DFT-PBEsol run on Au2PdIn (space group No. 156) (remark: doubtful) finished: ⟨vF⟩ = 7.764 10⁵ m/s
DFT (LDA) run on ZrPd2Si2 (space group No. 139) finished: lowest ω_opt(Γ) (< 0 if imaginary) = 76.80 cm^-1
DFT-PBE run on Ti3NbH8 (space group No. 221) finished: density of states N(E) averaged over approximately EF ± 0.4 eV = 0.447 states/eV per atom
PET-OMAD-S (machine-learned potential) run on ordered Ta0.5Nb0.5B (space group No. 123) (remark: without LO-TO splitting) finished: top zone-centre optical mode = 619 cm^-1
EAM (force field) run on TiAl (space group No. 141) (remark: doubtful: it relaxed to a cell whose proportions differ from the given one's by over 8%) finished: volume per atom = 17.4 Å3/atom
DFT-PBEsol run on MgAl7 (space group No. 187) (remark: doubtful) finished: enthalpy of mixing ΔH_mix with respect to pure P63/mmc magnesium and P63/mmc aluminum = 5.748 meV per atom
SevenNet-l3i5+D3(BJ) (machine-learned potential) run on ZnSiN2 (space group No. 160) finished: lowest ω_opt(Γ) (< 0 if imaginary) = 166.2 cm^-1
AM05 run on TaMoCS (space group No. 156) finished: density of states N(E) averaged over approximately EF ± 0.2 eV = 0.429 states/eV per atom, ⟨vF⟩ = 5.251 10⁵ m/s
PBE+D4 run on MgO (space group Fm-3m), +1.5% shear strain between [110] and [001] finished: computed electronic band gap = 4.24 eV; vs experiment: unstrained MgO (Fm-3m): band gap = 7.7 eV (approximate)
revTPSS run on CaZn2As2 (space group P-3m1) finished: hole effective mass (harmonic mean over directions) = 0.159 m₀
DFT-PBEsol run on LaI (space group P63/mmc) finished: intrinsic resistivity at 300 K = 26.1 μΩ cm
DFT-PBE run on L12 ScAl3 finished: volume per atom = 17.3 Å3/atom
DFT-PBEsol run on ordered CdSe0.25Te0.75 (space group No. 115) finished: E_form = -0.41 eV per atom
DFT-PBEsol run on cubic perovskite CsCaF3 finished: volume per atom = 18.2 Å3/atom
PBE+SOC run on ordered CuBr0.25Cl0.75 (space group No. 215) (remark: doubtful: it includes the strain energy of another functional's geometry) finished: E_form = -0.43 eV per atom
DFT-HSE06 run on B2NP (space group No. 156), at 1.5 GPa finished: computed electronic band gap = 1.24 eV
DFT-r2SCAN run on MoW2 (space group No. 139), on the lattice of NbW2 finished: computed electronic band gap = 0.00 eV
DFT-PBEsol run on L12 Ni3Ge, at 4 GPa finished: lattice parameter along the a axis = 3.504 Å, mass density = 9.596 g/cm³, average nearest-neighbor distance = 2.478 Å, shortest Ni–X distance (X in the first shell) = 2.478 Å, maximum distance from Ni to its first-shell neighbors = 2.478 Å, ΔV/V0 = -1.731 %; vs experiment: Ni3Ge (ordered Cu3Au type, Pm-3m) at ambient pressure: a = 3.57 Å
DFT-PBE run on rock-salt SrS (space group Fm-3m) finished: computed minimum direct band gap = 2.902 eV; vs experiment: smallest direct gap = 4.83 eV (NaCl structure, 2 K, at X)
DFT-PBEsol run on body-centered cubic Ba finished: volume per atom = 58.1 Å3/atom; vs experiment: volume = 63.44 Å³/atom (300 K, diffraction)
DFT-PBEsol run on CuInTe2 (space group I-42d) finished: volume per atom = 29.6 Å3/atom; vs experiment: volume = 29.33 Å³/atom (diffraction)
DFT-r2SCAN run on Nb2TaRu3 (space group No. 123) finished: elastic stiffness coefficient c33 = 322.2 GPa, elastic stiffness coefficient c44 = 52.09 GPa, isotropically averaged Drude plasma energy = 5.344 eV, in-plane Drude plasma frequency = 5.549 eV, ħω_p,c = 4.909 eV, product of resistivity and electron mean free path, averaged over directions = 7.871 10⁻¹⁶ Ω m²
DFT-PBEsol run on TiSi2C3 (space group P3m1), +0.75% biaxial strain in the (0001) plane finished: lowest ω_opt(Γ) (< 0 if imaginary) = 133.0 cm^-1, lattice thermal conductivity at room temperature, averaged over x, y and z = 116.5 W/(m K), κL (⊥ c, 300 K) = 145.5 W/(m K), c-axis component of the lattice thermal conductivity tensor at room temperature = 58.35 W/(m K), mean phonon thermal conductivity κph at room temperature, excluding phonon-isotope scattering = 131.4 W/(m K)
DFT-PBEsol run on B11 ZrAg (space group P4/nmm), at 3 GPa finished: phonon-limited in-plane resistivity ρab at room temperature = 13.30 μΩ cm, phonon-limited electrical resistivity ρc at room temperature = 14.82 μΩ cm, e-ph coupling constant = 0.264, electronic MFP λe (T = 300 K) = 9.633 nm
DFT-PBEsol run on B1 PbTe finished: Debye temperature derived from elastic moduli = 185.9 K; vs experiment: Debye temperature = 130 K (calorimetric, average over 20-260 K)
PET-OMat-S (machine-learned potential) run on HfRuPdSi2 (space group No. 119) finished: E_form = -0.70 eV per atom
RPBE run on antifluorite Be2C, at 15 GPa finished: volume per atom = 6.5 Å3/atom; vs experiment: Be2C (Fm-3m) at ambient pressure: volume = 6.77 Å³/atom (diffraction)
HSE06@PBE run on SrGaGeH (space group No. 156), +1.5% biaxial strain in the (0001) plane, other dimensions held finished: computed minimum direct band gap = 0.842 eV
DFT-PBEsol run on Hf2AlNbN4 (space group No. 119) (remark: without LO-TO splitting) finished: top zone-centre optical mode = 658 cm^-1
PET-OMAD-S (machine-learned potential) run on cubic BP finished: shear modulus (VRH average) = 133.6 GPa, Young's modulus (Voigt–Reuss–Hill average) = 313.4 GPa, elastic stiffness coefficient c11 = 300.2 GPa, elastic stiffness coefficient c12 = 89.26 GPa, elastic stiffness coefficient c44 = 156.6 GPa, Voigt-Reuss-Hill Poisson ratio ν_VRH = 0.173; vs experiment: shear modulus = 136 GPa, Young's modulus = 324 GPa, C11 = 315 GPa (zincblende), C12 = 100 GPa (293 K), C44 = 160 GPa (293 K), Poisson's ratio = 0.19
DFT-PBE run on ZrTiC (space group No. 160) finished: E_form = -0.66 eV per atom
DFT-PBEsol run on Au (space group No. 225) finished: elastic stiffness coefficient c44 = 36.58 GPa, Voigt-Reuss-Hill Poisson ratio ν_VRH = 0.433, speed of sound (longitudinal, polycrystalline) = 3.297 km/s, transverse wave speed cT in a polycrystalline solid = 1.132 km/s, Debye temperature derived from elastic moduli = 149.1 K; vs experiment: C44 = 42 GPa (fcc), Poisson's ratio = 0.425 (300 K, fully annealed bulk), longitudinal speed of sound = 3240 m/s (293 K, hard drawn), transverse speed of sound = 1220 m/s, or 1.22 km/s, Debye temperature = 165 K (compiled low-temperature limit)